{"formula": "ZnY2SnS6", "sg": "P-6m2", "xc": "DFT-PBE", "remark": "doubtful", "density of states within about 0.2 eV of the Fermi level [states/eV per atom]": 0.192}
{"formula": "KAgSnF6", "sg": "F-43m", "xc": "PET-MAD-S 1.6 (machine-learned potential)", "remark": "without LO-TO splitting", "highest zone-center phonon frequency [cm⁻¹]": 564}
{"formula": "rhombohedral ordered AlSe0.5S0.5", "sg": "R3m, no. 160", "xc": "HSE06@PBE", "theoretical band gap [eV]": 2.01}
{"formula": "trigonal ordered MgS0.5Se0.25Te0.25", "sg": "P3m1, no. 156", "xc": "DFT-PBE", "volume [Å³ per atom]": 26.6}
{"formula": "cubic CuGaCr4S8", "sg": "F-43m, no. 216", "xc": "DFT-PBE", "volume [Å³ per atom]": 17.7}
{"formula": "cubic ordered AlAs0.25P0.75", "sg": "P-43m, no. 215", "xc": "DFT-PBE", "static dielectric constant": 10.7}
{"formula": "orthorhombic Sr2OI2", "sg": "Cmmm, no. 65", "experimental value": "Sr2OI2 (Ibam): volume 31.09 Å³/atom (173 K, diffraction)", "xc": "WC", "volume [Å³ per atom]": 29.2}
{"formula": "orthorhombic FeCoPtNi", "sg": "Pmmm, no. 47", "case": "uniaxial [010] strain of -0.75%", "xc": "RPBE", "remark": "doubtful", "mean Fermi velocity [10⁵ m/s]": 3.833}
{"formula": "WMo3S4Se4", "sg": "P3m1", "xc": "DFT (LDA)", "theoretical band gap [eV]": 0.37}
{"formula": "tetragonal Hf3SiCN3", "sg": "P4mm, no. 99", "xc": "rSCAN", "remark": "doubtful: it includes the strain energy of another functional's geometry", "formation energy [eV per atom]": -1.21}
{"formula": "cubic Cs2LiInCl6", "sg": "Fm-3m, no. 225", "xc": "GW (G0W0 from PBE)", "theoretical smallest direct gap [eV]": 5.110}
{"formula": "triclinic ordered Sn0.75Ge0.75Si1.5N4", "sg": "P1, no. 1", "case": "under biaxial strain of -0.75% in the (010) plane", "xc": "DFT-PBEsol", "volume [Å³ per atom]": 12.3}
{"formula": "rhombohedral ordered Ga0.5Al0.5N", "sg": "R-3m, no. 166", "xc": "DFT-r2SCAN", "volume [Å³ per atom]": 8.8}
{"formula": "Ta3W3C2N", "sg": "P3", "xc": "SevenNet-l3i5 (machine-learned potential)", "remark": "without LO-TO splitting", "highest zone-center phonon frequency [cm⁻¹]": 557}
{"formula": "orthorhombic SiO2", "sg": "Pna21, no. 33", "case": "uniaxial [001] strain of +1.2%", "experimental value": "SiO2 (amorphous): electron mass 0.5 m_e (film, tunnelling effective mass, thermally grown thin oxide, Fowler-Nordheim tunnelling)", "xc": "DFT-PBEsol", "mean electron effective mass [electron masses]": 0.54}
{"formula": "tetragonal MnFe2Pd4Ni5", "sg": "P4mm, no. 99", "case": "under biaxial strain of -2.4% in the (110) plane", "xc": "PET-OMat-S (machine-learned potential)", "volume [Å³ per atom]": 12.3}
{"formula": "monoclinic AuIn3", "sg": "C2/m, no. 12", "xc": "DFT-r2SCAN", "remark": "doubtful: it includes the strain energy of another functional's geometry", "formation energy [eV per atom]": -0.11}
{"formula": "Hf3TiNb2N6", "sg": "P-3m1", "xc": "WC", "density of states within about 0.4 eV of the Fermi level [states/eV per atom]": 0.367}
{"formula": "rock-salt CsCl", "sg": "Fm-3m", "case": "-0.5% uniaxial strain along [111]", "experimental value": "unstrained CsCl (Pm-3m): band gap 8.3 eV", "xc": "HSE06@PBE", "theoretical smallest direct gap [eV]": 6.352}
{"formula": "GeSiO4", "sg": "Cmmm", "case": "+2% biaxial strain in the (100) plane, other dimensions held", "xc": "DFT-PBEsol", "mean distance to the nearest neighbour [Å]": 1.825, "shortest distance from Si to its first shell of neighbours [Å]": 1.806, "longest distance from Si to its first shell of neighbours [Å]": 1.830}
{"formula": "reidite (ZrSiO4)", "sg": "I41/a, no. 88", "case": "biaxially strained by +2% in the (100) plane, cell otherwise fixed", "experimental value": "unstrained ZrSiO4 (amorphous): band gap 6.0 eV", "xc": "DFT-PBEsol", "theoretical band gap [eV]": 4.06}
{"formula": "tetragonal TaGeSi", "sg": "I4mm, no. 107", "xc": "DFT-PBE", "formation energy [eV per atom]": -0.27}
{"formula": "trigonal ZrSnSe4", "sg": "P-3m1, no. 164", "case": "same cell size and shape as ZrSnS4", "xc": "DFT (LDA)", "density of states within about 0.2 eV of the Fermi level [states/eV per atom]": 0.137}
{"formula": "Cu2WS2Se2", "sg": "P2", "case": "+4.5% uniaxial strain along [010]", "xc": "rev-vdW-DF2", "theoretical band gap [eV]": 0.94}